crystal & symmetry & system & theory & remark & calculated lowest direct band-gap energy E$_{dir}$ [eV] & lab value \\
\hline
InNbO$_{4}$ & Cmmm, #65 & +1% equibiaxial strain in (001) & HSE06@PBE & - & 3.973 & - \\
Ca$_{2}$AsH & P$\bar{6}$m2, #187 & P = 6 GPa & SCAN & - & 2.031 & - \\
BaPbHf$_{2}$O$_{6}$ & P4/mmm, #123 & - & DFT-PBEsol & - & 3.493 & - \\
K$_{3}$Sb$_{2}$Cl$_{9}$ & P321, #150 & - & PBE0@PBE & - & 4.038 & - \\
ordered GeHf$_{0.5}$Ti$_{0.5}$O$_{3}$ & Amm2, #38 & - & DFT-HSE06 & - & 3.650 & - \\
ordered Si$_{0.5}$Ge$_{0.5}$ & P$\bar{6}$m2, #187 & P = 1.5 GPa & DFT-HSE06 & - & 0.885 & - \\
2H-CuGaO$_{2}$ & P6$_{3}$/mmc, #194 & - & PBE+U & - & 2.061 & CuGaO2 (Pna21): band gap = 1.47 eV (powder, diffuse reflectance absorption edge) \\
zinc-blende SnC & F$\bar{4}$3m, #216 & - & DFT-HSE06 & - & 2.688 & - \\
antifluorite Li$_{2}$Te & - & - & HSE06@PBE & - & 3.937 & - \\
beta-Ge$_{3}$N$_{4}$ & - & P63 before optimization & GLLB-SC & - & 3.636 & - \\
GaSb & - & - & SCAN & doubtful: the gap is so narrow that the bands may be crossed or inverted & 0.092 & band gap = 0.75 eV (zincblende, 300 K, direct) \\
ordered Sn$_{0.25}$Ge$_{0.5}$Si$_{0.25}$O$_{2}$ & Pmmm, #47 & ε_[010] = +2%, uniaxial & HSE06@PBE & - & 2.848 & - \\
Rb$_{2}$S$_{3}$ & Cmc2$_{1}$, #36 & -0.5% equibiaxial strain in (100) & GLLB-SC & - & 2.913 & - \\
ordered W$_{0.5}$Mo$_{0.5}$S$_{2}$ & P$\bar{6}$m2, #187 & - & rVV10 & - & 1.398 & W0.5Mo0.5S2 (alloy, P63/mmc): smallest direct gap = 1.92 eV (80 K, reflectance) \\
ordered Sn$_{0.25}$Ge$_{0.25}$Si$_{0.5}$O$_{2}$ & Cmm2, #35 & - & HSE06@PBE & - & 4.354 & - \\
Ag$_{2}$BiNbO$_{6}$ & R$\bar{3}$, #148 & - & PBE0 & doubtful: the step to a band edge, which was taken from another method's bands, may not hold here & 2.018 & - \\